Computed values

Crystal	Symmetry	Case	Theory	Remark	Result	measured
Zr4Au4Al3Ga	P-43m	-	HSE	-	Hill shear modulus 61.63 GPa; aggregate Young's modulus Y (VRH) 159.4 GPa; formation energy referenced to the F-43m phases of ZrAuGa and ZrAuAl -0.233 meV atom⁻¹; ν_VRH 0.293; polycrystalline longitudinal elastic wave velocity vl 4.904 km s⁻¹; polycrystalline shear wave velocity 2.652 km s⁻¹	-
Sr3SiO	Imma	-	r²SCAN	-	volume 25.7 A^3/atom	Sr3SiO (Pnma): volume = 25.54 Å³/atom (diffraction)
β-CuCNS	R3m	Re substituting for Cu, 1 in 8	SCAN0	-	theoretical largest eigenvalue gap in the neighborhood of the Fermi level 2.490 eV; theoretical HOMO-LUMO gap 2.490 eV	undoped CuCNS (beta, hexagonal (rhombohedral), R3m): band gap = 3.6 eV (powder, UV-visible absorption)
Bi2Sb4SeTe8	-	neutral Se-on-Sb antisite (site 3 of 4) in a sheet, 30-atom cell	r²SCAN+D3(BJ)-ATM	doubtful	net spin magnetic moment per cell 0.333 Bohr magnetons; largest local spin magnetic moment μ_spin 0.072 Bohr magnetons	-
rhombohedral ordered Hf0.25Zr0.75Se2	No. 166	2D sheet, 2 monolayers	rVV10	-	EA 5.33 eV	-
rhombohedral Al4O12Zr3	No. 148	-	SevenNet-l3i5 (machine-learned potential)	-	enthalpy of formation -3.07 eV per atom	-
monoclinic BiIn2Sb3Te9	No. 8	2D sheet, 2 monolayers	HSE06+D3	-	theoretical electronic band gap 0.43 eV	-
trigonal CoC6N6H3	No. 162	V_H^0, 32-atom host supercell	GGA-PBEsol	-	theoretical largest eigenvalue gap in the neighborhood of the Fermi level 4.011 eV; theoretical HOMO-LUMO gap 0.000 eV	-
In2S3	Cmc21	-	r²SCAN+D3(BJ)	-	average electron effective mass 0.18 m_0	-
Hg3Zn5S4Te4	Pm	Sb substituting for Te (site 4 of 4), 1 in 8	r²SCAN	-	unit cell dimension a 7.329 angstrom; b lattice parameter 4.126 angstrom; c-axis length 13.98 angstrom; avg. dopant–NN distance (4 neighbors) 2.562 angstrom; change in cell volume per atom -0.531 %	-
inverse perovskite OSnSr3	-	As_Sn, 1 out of 7	rev-vdW-DF2	doubtful: it includes the strain energy of another functional's geometry	ΔE_sub -0.05 eV	-
tetragonal Ag3AlLa	No. 107	In_Al, 1 out of 5	BEEF-vdW	-	N(E) within ~0.4 eV of EF 0.757 states/eV per atom	-
Pd9CuIn2	P4/mmm	neutral In-on-Pd antisite (site 1 of 4), 24-atom cell	HSE	-	N(E) within ~0.4 eV of EF 0.461 states/eV per atom	-
Sb2AsS2	-	neutral As vacancy in a sheet, 30-atom cell	r²SCAN	-	out-of-plane distance between the outermost atoms 2.669 angstrom; avg. 1NN radial relaxation around the defect (+ outward, − inward) -0.411 angstrom; maximum host-atom displacement 0.614 angstrom	-
rhombohedral CaHgI2	No. 166	(11-20) face, 6.6 Å thick film	N12	doubtful: it includes the strain energy of another functional's geometry	surface energy γ 0.13 J m-2	-
trigonal AuCuInSn3	No. 156	V_Au^0 (next to 1 Au, 1 Cu and 6 Sn), 36-atom host supercell	HSE	-	N(E) within ~0.4 eV of EF 0.339 states/eV per atom	-
tetragonal CoCuNi	No. 99	(1 1 0) face, 6.9 Å thick film	PBEsol+DMFT	-	highest long-lived on-site d-electron moment in the paramagnetic (PM) phase 1.654 Bohr magnetons; largest instantaneous d-shell magnetic moment 1.866 Bohr magnetons	-
monoclinic AgAu7In2Sn2	No. 12	Bi_Sn, 1 out of 4	AM05	doubtful: it includes the strain energy of another functional's geometry	ΔE_sub 0.27 eV	-
tetragonal NaO2Rb5Te	No. 123	V_Te^0, 36-atom host supercell	r²SCAN	doubtful	net spin magnetic moment per cell 0.000 Bohr magnetons	-
rhombohedral KS2Sm	No. 166	Ce_Sm, 1 out of 7	GGA-PBEsol	-	N(E) within ~0.4 eV of EF 1.562 states/eV per atom; spin polarisation of the electronic states near the Fermi level 95.76 %; net spin magnetic moment per cell 31 Bohr magnetons; largest local spin magnetic moment μ_spin 5.264 Bohr magnetons	-
orthorhombic O7RuY3	No. 20	Ir_Ru, 1 out of 4	vdW-DF	not the ground state; doubtful: the moment doesn't fit the electron count, so bands are partly filled on this k-mesh	net spin magnetic moment per cell 9.638 Bohr magnetons; largest local spin magnetic moment μ_spin 1.875 Bohr magnetons	-
hexagonal Co6FeP4	No. 187	Pt_Co (4-fold site), 1 out of 18	GGA-PBEsol	not the ground state	ΔE_sub 0.89 eV	-
orthorhombic NNb3Si	No. 63	B_i^0, 30-atom host supercell	rMS-RPBEl	-	N(E) within ~0.4 eV of EF 0.458 states/eV per atom	-
orthorhombic AgS2Sb	No. 62	-	LAK	doubtful: it includes the strain energy of another functional's geometry	enthalpy of formation -0.31 eV per atom	AgS2Sb (phase not stated): formation enthalpy = -103 kJ/mol (298 K, EMF)
AcLaS4	Cm	(010) surface, 7.7 Å film	HISS+SOC	-	theoretical electronic band gap 2.95 eV	-
hexagonal Cr3Mo4	No. 191	V_Mo^0 (15-fold site), Cr-rich limit, 28-atom supercell	r²SCAN+rVV10	-	energy of formation 4.38 eV	-
BiMg5	-	(10-10) surface slab, approximately 8 Å in thickness, {11-20}-oriented in the parent hexagonal frame, aluminum in place of the outermost magnesium	DFT-LDA	-	E_vac − EF 3.98 eV	-
rhombohedral ordered W1.5Mo1.5Al	No. 155	-	optPBE-vdW	-	N(E) within ~0.2 eV of EF 0.453 states/eV per atom	-
tetragonal Nb5Pd2	No. 139	(1 0 0) face, 6.6 Å thick film	r²SCAN	-	surface energy γ 2.57 J m-2	-
tetragonal IrPdSnZn	No. 119	V_Ir^0, 32-atom host supercell, chemical potentials taken from the elemental phases	GGA-PBEsol	-	energy of formation 0.69 eV	-
tetragonal Cl4Cs2O2Ru	No. 139	(1 0 0) face, 14.5 Å thick film	GGA-PBEsol	-	EA 5.12 eV	-
monoclinic AsGa5InP5	No. 8	V_P^0 (site 1 of 5), 36-atom host supercell, chemical potentials taken from the elemental phases	HSE	doubtful: it includes the strain energy of another functional's geometry	energy of formation 2.10 eV	-